Computed values

Crystal; Symmetry; Case; Functional; Result; experimental value
MgZr(SO4)3; R-3; -; r2SCAN+rVV10; volume per atom 14.1 A^3/atom; -
triclinic Y16Al15RhO48(10-1) surface; P-1, no. 2; -; r²SCAN; surface formation energy 1.68 J/m²; -
cubic Ta4Mo3Ir; Im-3m, no. 229; -; GGA-PBEsol; "weighted surface energy of the Wulff shape 3.14 J/m²; flatness of the equilibrium crystal shape 1; Wulff shape elongation 1; degree of sphericity of the equilibrium crystal habit 0.96; formation energy at a particle size of 5 nm 0.058 eV atom⁻¹"; -
hexagonal Ti3Nb2Ge3; P63/mcm, no. 193; -; r²SCAN; K_0 149 GPa; -
monoclinic Zr5N2(71-1) surface; C2/c, no. 15; -; r2SCAN+rVV10; E_vac − E_F 3.28 eV; -
cubic HfSi26C27; F-43m, no. 216; -; r2SCANh; volume per atom 10.5 A^3/atom; -
α-ZrNBr; -; start: HSE06; GW (G0W0 from HSE06); computed energy band gap 3.42 eV; -
Ag2HgGeTeSe3; Cm; (110) surface; r2SCAN+rVV10; surface formation energy 0.37 J/m²; -
ScPtSi; Pnma; -; r2SCAN+rVV10; "density 9.03 g/cm³; signed distance to the hull of all other phases (positive above) -55 meV per atom; E_coh 6.32 eV atom⁻¹; total DOS at the Fermi energy 0.35 per eV per atom"; -
CdGeN2; Pna21; -; HSE; "computed lowest direct bandgap 2.30 eV; density 6.77 g/cm³; signed distance to the hull of all other phases (positive above) 59 meV per atom"; -
rhombohedral Ti5C3As2; R-3m, no. 166; -; r²SCAN; "Wulff shape elongation 1.22; flatness of the equilibrium crystal shape 1; relative area of the most exposed facet family in the Wulff construction 52.7 %; weighted surface energy of the Wulff shape 1.61 J/m²; formation energy at a particle size of 5 nm -0.841 eV atom⁻¹; degree of sphericity of the equilibrium crystal habit 0.90"; -
tetragonal CeAuAl3; I4mm, no. 107; -; r²SCAN; computed energy band gap 0.00 eV; band gap 0 eV (tetragonal BaNiSn3 type, metallic, no gap)